First-principles data

| Compound | Symmetry | Case | Theory | Result | experiment |
|---|---|---|---|---|---|
| monoclinic Ga2AlBN2As2 | Pc | 2 + 2 superlattice | GGA-PBEsol | theoretical density 5.086 g/cm^3; ⟨d_NN⟩ 1.884 angstrom; a-axis lattice constant 5.643 angstrom; lattice constant b 6.941 angstrom; cell length c 5.919 angstrom; interaxial angle β in the conventional cell 90.42 deg | - |
| orthorhombic palladium monogermanide | - | - | GGA-PBE | theoretical density 8.954 g/cm^3; ⟨d_NN⟩ 2.519 angstrom; a-axis lattice constant 5.829 angstrom; lattice constant b 3.606 angstrom; cell length c 6.319 angstrom; Pd–neighbour distance averaged over the 10 closest atoms 2.766 angstrom | a = 5.8, b = 3.5 Å (powder, X-ray diffraction, on the paper's own axes) |